compound & space group & system & theory & remark & result & measured \\
\hline
InBP₂ & P3m1, trigonal & - & PET-MAD-S 1.6 (machine-learned potential) & - & average volume per atom 18.1 Å³/atom & - \\
thortveitite-type Lu₂Si₂O₇ & - & - & PBEsol0 & - & computed VBM–CBM gap 7.04 eV & optical gap = 7.15 eV (10 K, exciton peak in synchrotron VUV luminescence excitation) \\
SrAl2ZrO6 & I-42m & on the lattice of BaAl2ZrO6 & HSE06@PBE & - & computed VBM–CBM gap 4.65 eV & - \\
Fe₂AsBr & P6̄m2, hexagonal & at 15 GPa & DFT-r2SCAN & - & density of states within about 0.2 eV of the Fermi energy 0.881 states/eV per atom; average band velocity magnitude at EF 1.938 10⁵ m/s; spin polarization ratio near the Fermi energy -48.42 %; max. atomic spin moment ms 1.704 Bohr magnetons & - \\
CuGaBr4 & C2/m & - & PBE+D3(BJ) & - & lattice parameter along the a axis 12.47 angstrom; b-axis lattice constant 3.758 angstrom; c 6.477 angstrom; ρ 5.053 g/cc; ⟨dNN⟩ 2.561 angstrom; β (conventional cell) 101.3 ° & - \\
NiAuSn₈ & C222, orthorhombic & - & DFT-PBE & - & average volume per atom 24.9 Å³/atom & - \\
wurtzite CdTe & P63mc & - & DFT-PBEsol & - & computed VBM–CBM gap 0.50 eV & CdTe (P63mc): band gap = 1.47 eV (film, UV-Vis absorption) \\
Nb₄AlN₅ & R3̄m, rhombohedral & - & MACE-MPA-0 (machine-learned potential) & - & formation enthalpy -0.96 eV/atom & - \\
Cd₂STe & R3m, rhombohedral & - & DFT-PBE & - & elastic stiffness c44 11.86 GPa; ν_VRH 0.344; polycrystalline longitudinal elastic wave velocity vl 3.433 km s⁻¹; isotropic aggregate VS 1.675 km s⁻¹; ΘD (elastic) 177.5 K & - \\
ScCu₃Al₂O₆ & C2/m, monoclinic & - & DFT-r2SCAN & doubtful & harmonic mean of the directional hole effective masses 3.268 m_0 & - \\
Si₃P₄ & P31c, trigonal & - & GLLB-SC & - & computed VBM–CBM gap 1.50 eV & - \\
Ag₅CuSn₂ & Pmm2, orthorhombic & -0.75% uniaxial strain along [100] & DFT-PBE & - & average volume per atom 18.8 Å³/atom & - \\
Zr2SnPtSe8 & - & sheet, +0.8% uniaxial strain along a shortest lattice vector & DFT (LDA) & - & E_vac − E_VBM 5.65 eV & - \\
Ag3Al5 & P4/mmm & - & EAM (force field) & without LO-TO splitting & maximum zone-center phonon frequency (no LO-TO splitting) 268 cm-1 & - \\
Fe₃Ni₃AlSb & Amm2, orthorhombic & +1.5% biaxial strain in the (001) plane, other dimensions held & AM05 & - & density of states within about 0.2 eV of the Fermi energy 0.874 states/eV per atom; spin polarization ratio near the Fermi energy -34.97 %; max. atomic spin moment ms 2.078 Bohr magnetons & - \\
MoWS₄ & - & atomically thin sheet & MACE-MPA-0 (machine-learned potential) & - & formation enthalpy -0.86 eV/atom & - \\
Zn₆WO₈ & Fm3̄m, cubic & - & DFT-r2SCAN & doubtful & polycrystalline longitudinal elastic wave velocity vl 5.133 km s⁻¹; isotropic aggregate VS 2.514 km s⁻¹; ΘD (elastic) 379.9 K & - \\
WMoIrAg & Pmm2, orthorhombic & - & rSCAN & doubtful: it includes the strain energy of another functional's geometry & formation enthalpy 0.22 eV/atom & - \\
VSiC₂ & P3m1, trigonal & - & DFT-PBEsol & - & lattice parameter along the a axis 3.107 angstrom; c 10.34 angstrom; ρ 3.959 g/cc; ⟨dNN⟩ 1.897 angstrom; shortest V–X distance (X in the first shell) 1.914 angstrom; distance from V to its farthest first-shell neighbor 2.001 angstrom & - \\
Zr₂CN & R3̄m, rhombohedral & -1.5% uniaxial strain along [11-20] & DFT-PBEsol & - & mean transverse normal strain 0.340 % & - \\
SnGe₄SiN₈ & Pm, monoclinic & -0.8% uniaxial strain along [100] & HSE06@PBE & - & computed VBM–CBM gap 3.32 eV & - \\
Ag3Cu3Sn2 & Pmm2 & - & DFT (LDA) & - & lowest optical phonon frequency at Γ (imaginary shown as negative) 57.82 cm-1 & - \\
Ta₂O₅ & Pmm2, orthorhombic & +3% biaxial strain in the (001) plane & SevenNet-0 (machine-learned potential) & doubtful & strain energy Es 30.15 meV/atom; ⟨σ∥⟩ (tension positive) 11.99 GPa & - \\
InAl₄N₅ & R3m, rhombohedral & - & SevenNet-0 (machine-learned potential) & - & lowest optical phonon frequency at Γ (imaginary shown as negative) 83.52 cm-1 & - \\